vdW-DF-C09 predicts that a film with its surfaces parallel to the (100) planes of tantalum ruthenium rhodium germanide TaRuRhGe (roughly 8 Å in thickness, outermost Rh sites occupied by Pt) has a work function of 4.7 eV.

r²SCAN gives a neutral La-site vacancy (14-fold site) in Mg-La compound Mg3La4 (Cmmm, orthorhombic) (supercell of 28 atoms) a density of states within about 0.4 eV of the Fermi level of 1.242 states/eV per atom.

GGA-PBEsol predicts that a neutral K-site vacancy in potassium sodium indium phosphide K2NaInP2 (C2/c, monoclinic) (supercell of 24 atoms) (remark: doubtful: the moment doesn't fit the electron count, so bands are partly filled on this k-mesh) has a net spin moment of the cell of 0.667 μB and a largest spin moment on one atom of 0.103 μB.

r²SCAN predicts that a Ba-on-Y substitution in yttrium silver selenide YAgSe2 (P-421m, tetragonal) (12.5% Ba doping) has a lattice constant a of 6.894 Å, a lattice constant c of 4.297 Å, a mean distance from the doped site to its 6 nearest neighbours of 3.139 Å and a change in volume per atom of 3.814 %.

GGA-PBEsol predicts that Re substituting for Nb in L12 NbRu3 (Pm-3m) (1 in 8) (remark: doubtful) has a substitution energy of 0.5 eV.

GGA-PBEsol predicts that a P-on-Se substitution in ordered CdS0.5Se0.5 (P-4m2, tetragonal) (substitution level 1/8) has a substitution energy of 2.0 eV.

HSE gives FeCoPt6 (Fm-3m) a bulk modulus of 235 GPa.

r2SCAN+rVV10 gives an isolated sheet of WMo2S4Te2 (Cm, monoclinic) (N = 2 layers) an electron affinity of 3.9 eV.

PET-MAD-S 1.6 (machine-learned potential) predicts that a W-on-Mo substitution in Mo-Pt-Cu compound MoPt2Cu (P4/mmm, tetragonal) (substitution level 1/8) has a substitution energy of 0.1 eV.

r²SCAN predicts that the (010) face of Ru-Ni compound Ru4Ni (Immm, orthorhombic) (5.5 Å thick film) has a surface energy of 3.2 J/m2.

GGA-PBEsol gives CsCl-type LaIn a volume of 30 Å³/atom.

GFN1-xTB (tight binding) predicts that a Br-on-I substitution in silver copper iodide AgCu2I4 (I-4, tetragonal) (substitution level 1/20) has a density of states within about 0.4 eV of the Fermi level of 1.496 states/eV per atom.

r2SCAN+SOC gives the neutral Nb self-interstitial in NbW3S7Te (P3m1, trigonal) (supercell size: 36 atoms, reference: pure elements) (remark: doubtful: it includes the strain energy of another functional's geometry) a defect formation energy of 2.9 eV.

HSE predicts that AgRhGeS4 (Imma, orthorhombic) has a calculated widest gap near the Fermi level of 1.614 eV and a calculated gap between filled and empty levels of 1.614 eV.

HSE gives a N-on-O substitution (site 3 of 3) in BaI2O6 (C2/c, monoclinic) (substitution level 1/24) a lattice constant a of 12.52 Å, a lattice constant b of 8.256 Å, a lattice constant c of 8.405 Å, a mean distance from the doped site to its nearest neighbour of 1.911 Å and a change in volume per atom of -0.106 %.

SG4 gives W (Pm-3n) a volume of 16 Å³/atom. Experiment gives it a volume of 16.42 Å³/atom (diffraction).